First-principles data

Crystal; Space group; Case; Functional; Result; expt.
CaOsO2Se; P4/mmm, #123; at p = 3 GPa; DFT (PBE); mean density of states in a window of roughly ±0.2 eV centred on E_F 0.435 states/eV per atom; -
cubic BAs; F-43m; -; DFT (PBE); "length of lattice vector a 4.820 Å; density ρ 5.087 g/cm3; mean nearest-neighbor separation 2.087 Å; shortest center-to-vertex distance in the B coordination polyhedron 2.087 Å; longest B bond length in the first coordination shell 2.087 Å"; a = 4.777 Å (cubic, 298 K), density 5.22 g/cm³ (zincblende, 300 K)
GeSi2N4; Pm, #6; ε_biax = +0.75% in the (100) plane; DFT (PBEsol); hole effective mass m_h* harmonically averaged over directions 1.150 m₀; -
RuCoNiSi6 (ruthenium cobalt nickel silicide); Imm2, #44; -; MACE-MPA-0 (machine-learned potential); lowest zone-centre optic mode frequency (negative when imaginary) 94.82 cm-1; -
Co2CuAg; P3m1; -; PW91; "mean density of states in a window of roughly ±0.2 eV centred on E_F 0.579 states/eV per atom; largest local magnetic moment (spin contribution) 1.753 μB"; -
rutile-type magnesium difluoride; -; ε_biax = -1.5% in the (001) plane; DFT (PBE); volume per atom 11.0 Å³ per atom; unstrained MgF2 (P42/mnm): volume 10.73 Å³/atom (diffraction)
thortveitite-type indium digermanate; -; -; r2SCAN meta-GGA; computed energy gap 2.75 eV; band gap 4.43 eV
Cs2TiF6 (cesium hexafluorotitanate(IV)); P-3m1, #164; ε_biax = -1.5% in the (0001) plane; PET-OMat-S+D3(BJ) (machine-learned potential); "strain energy E_s 1.584 meV per atom; avg. in-plane stress (+ = tension) -0.904 GPa"; -
NaAgCl2; P-3m1; -; DFT (PBE); hole effective mass m_h* harmonically averaged over directions 1.356 m₀; -
InAlO3 (indium aluminum oxide); R3m, #160; -2.25% biaxial strain parallel to (10-10), zero out-of-plane strain; DFT (PBE); "mean nearest-neighbor separation 1.922 Å; shortest center-to-vertex distance in the Al coordination polyhedron 1.861 Å; longest Al bond length in the first coordination shell 1.878 Å"; -
PbSiGe2; P-4m2, #115; -; SCAN; mean density of states in a window of roughly ±0.2 eV centred on E_F 0.090 states/eV per atom; -
intermetallic MoRu3; P-6m2, #187; ε = +3% along [11-20], all other strain components zero; rev-vdW-DF2; "mean density of states in a window of roughly ±0.2 eV centred on E_F 0.985 states/eV per atom; mean Fermi speed 4.597 10⁵ m/s"; -